Simulation summary

We ran PBEsol on the neutral C interstitial in fluorite-type Al₂Cu (in the aluminum-rich limit, using a cell of 24 atoms) and found that its formation energy is 2.92 eV.

When a substitutional Ga impurity at the Zn site (site 4 of 4) in triclinic MgCdZn₄O₆ (P1) (1-in-8 replacement) is calculated with r2SCAN, the theoretical widest gap near the Fermi level is 1.106 eV and the theoretical gap between filled and empty levels is 0.000 eV.

When the neutral O interstitial in orthorhombic PtPdSi₂ (Pmn2₁) (vs. pure elements, 32 atoms/cell) is calculated with LDA, the formation energy is -1.11 eV.

When the (11-20) surface of Sn2GeSeTe2 (P3m1) (8.7 Å film) is calculated with PBEsol, the ionization potential is 4.77 eV.

We ran r2SCAN on a substitutional P impurity at the Se site in orthorhombic ordered PbS₀.₇₅Se₀.₂₅ (Pmmm) (1-in-4 replacement) (remark: doubtful) and found that its substitution energy is 1.97 eV.

We ran PBE on fct CoPt and found that its net magnetic moment is 1.13 μB per atom. Experimentally, it has a net moment of 1.2 μB/atom.

When rhombohedral TiVC₂ (R-3m) is calculated with r2SCAN (remark: doubtful: it includes the strain energy of another functional's geometry), the formation energy is -0.81 eV per atom.

We ran HSE06 on a substitutional N impurity at the O site (site 3 of 3) in α-cadmium sulfate (1-in-16 replacement) and found that its theoretical gap between filled and empty levels is 2.612 eV, its net spin moment of the cell is 1 μB and its largest spin moment on one atom is 0.504 μB.

When a neutral Sc monovacancy (site 1 of 2) in monoclinic Sc₂GaAl₃N₆ (Cm) (supercell of 36 atoms) is calculated with PBEsol, the mean outward shift of the defect site's first shell of neighbours is 0.039 Å and the largest shift of a host atom is 0.208 Å.

We ran r2SCAN on a substitutional Ag impurity at the Ti site (6-fold site) in monoclinic ordered Zr₀.₅Ti₀.₅Cu (Cm) (16.7% Ag doping) and found that its density of states within about 0.4 eV of the Fermi level is 0.898 states/eV per atom.

We ran BLYP on a (0001)-oriented surface of hexagonal Rh₃Al (P6₃/mmc) (6.5-Å-thick slab) (remark: doubtful: it includes the strain energy of another functional's geometry) and found that its surface energy is 1.22 J/m².

When a substitutional S impurity at the Cl site (next to 1 Mg and 2 Zn) in a sheet of Mg₂ZnCl₆ (1-in-18 replacement) is calculated with HSE06@PBE (remark: doubtful), the electron affinity is 6.42 eV.

We ran PW91 on a (001)-oriented surface of cubic HfOS (hafnium oxysulfide) (P2₁3) (8.5-Å-thick slab) and found that its theoretical smallest direct gap is 2.508 eV.

We ran vdW-DF-C09 on a (110) slab of Li₂AgCd (thickness of about 9 Å, with substitution of the outermost Ag by Au) and found that its density of states within about 0.2 eV of the Fermi level is 0.487 states/eV per atom.

We ran HSE06@PBE on a (11-20)-oriented surface of trigonal Ga₃P₂As (P3m1) (7.8-Å-thick slab) and found that its theoretical smallest direct gap is 2.217 eV.

When orthorhombic Y₃Sc₂InN₆ (Pmm2) is calculated with PET-OMAD-S (machine-learned potential), the shear modulus (Hill average) is 107.0 GPa and the Young's modulus (Hill average) is 265.8 GPa.

We ran PBEsol on As substituting for Si in B20 RhSi (P213) (1 in 16) (remark: doubtful: it includes the strain energy of another functional's geometry) and found that its substitution energy is 1.58 eV.

We ran vdW-DF2 on a (110)-oriented surface of CsCl-type CoTi (10.5-Å-thick slab) and found that its work function is 3.73 eV.

When cubic MnS₂ (manganese disulfide) (Pa-3) is calculated with PBE, the formation energy is -0.47 eV per atom. In the lab, MnS2 (hauerite, Pa-3) shows a formation enthalpy of -223.8 kJ/mol (298 K).

We ran PBE on a (010)-oriented surface of monoclinic GeSi₂N₄ (P2₁/m) (6.0-Å-thick slab) and found that its surface energy is 2.29 J/m².

We ran WC on a (001)-oriented surface of β-cobalt (8.7-Å-thick slab) and found that its net magnetic moment is 1.70 μB per atom.

We ran PBE on orthorhombic Ga₂Al₂PN₃ (Fmm2) and found that its lattice constant a is 6.704 Å, its lattice constant b is 6.796 Å, its lattice constant c is 9.281 Å, its density is 4.185 g/cm³, its mean distance to the nearest neighbour is 1.991 Å and its shortest distance between two atoms is 1.921 Å.

When a nanosheet of rhombohedral ordered CdI₁.₅Cl₀.₅ (R-3m) (1-layer) is calculated with HSE06@PBE, the theoretical band gap is 3.13 eV.

When rhombohedral CdHgSTe (R3m) is calculated with PBEsol, the bulk modulus is 48 GPa.

We ran PET-OMat-S (machine-learned potential) on the (10-10) surface of RbC8 (P6/mmm) (17.1 Å film) and found that its surface energy is 2.44 J/m².

We ran r2SCAN on In2Al3As4Sb (Cm) and found that its mean distance from Al to its 4 nearest neighbours is 2.519 Å.

When a (110)-oriented surface of orthorhombic CuSn₄ (Ccce) (5.5-Å-thick slab) is calculated with PBEsol, the mean distance to the nearest neighbour is 2.660 Å, the distance between the film's outermost nuclei is 4.480 Å and the shortest distance between two atoms is 2.640 Å.

We ran PBE on a (11-20)-oriented surface of trigonal TaNbC (P3m1) (4.7-Å-thick slab) and found that its surface energy is 3.17 J/m².

We ran PBEsol on rhombohedral CoNi (R-3m) and found that its volume is 10.3 Å³ per atom.

We ran PBE+D3(BJ) on triclinic ordered SnS₀.₇₅Se₁.₂₅ (P1) and found that its theoretical widest gap near the Fermi level is 0.611 eV and its theoretical gap between filled and empty levels is 0.611 eV.

We ran PBEsol on a (111)-oriented surface of cubic LaB₆ (lanthanum hexaboride) (Pm-3m) (4.8-Å-thick slab) and found that its surface energy is 1.90 J/m².

When trigonal CuAg₇Cd₄ (P-3m1) is calculated with PET-OMat-S (machine-learned potential), the formation energy is 0.04 eV per atom.